DFT (PBEsol) gives Ga2MgTi (P4/mmm, No. 123) a bulk modulus of 93 GPa.

PET-OMAD-S (machine-learned potential) gives Ag2PdPt5 (Amm2, No. 38) a bulk modulus of 210 GPa.

MACE-MPA-0+D3(BJ) (machine-learned potential) gives AlInLa2O6 (P2_1/c, No. 14) a bulk modulus of 172 GPa.

DFT (PBEsol) predicts that AuBr3Cs3Rb (Amm2, No. 38) has a bulk modulus of 12 GPa.

DFT (PBEsol) predicts that Ca2CrMoO8 (I-4m2) has a bulk modulus of 78 GPa.

HSE06 hybrid DFT gives Sn2Ti5Zr (I4/mmm, No. 139) a bulk modulus of 120 GPa.

DFT (PBEsol) predicts that O4ScV (Cmcm, No. 63) has a bulk modulus of 87 GPa. Measurements on O4ScV (zircon, I41/amd) find a bulk modulus of 178 GPa (300 K, high-pressure powder XRD).

DFT (PBEsol) gives Ba2Ga4Se5Te3 (Pm, No. 6) a bulk modulus of 28 GPa.

DFT (PBEsol) predicts that Br6K2RbSc (R3, No. 146) has a bulk modulus of 14 GPa.

DFT (PBEsol) predicts that Sn2Ge3SiN8 (R3m) has a bulk modulus of 217 GPa.

DFT (PBEsol) gives Cu2Hf3Zn (P4/mmm, No. 123) a bulk modulus of 133 GPa.

SevenNet-0 (machine-learned potential) predicts that Co3IrSb4Te4 (R3, No. 146) has a bulk modulus of 105 GPa.